CaCs2H4 (I4/mmm, tetragonal) by MACE-MPA-0+D3(BJ) (machine-learned potential) => V/N 22.3 Å³/atom
spinel MnO2 by hybrid DFT (HSE06) (remark: not the ground state) => V/N 10.8 Å³/atom; vs experiment: MnO2 (P42/mnm): volume 9.25 Å³/atom (diffraction)
PbAgCs2Br5Cl (I4mm, tetragonal) by DFT (r2SCAN) => V/N 35.0 Å³/atom
SnGa2CuCa (C2, monoclinic) by DFT (r2SCAN) => V/N 20.5 Å³/atom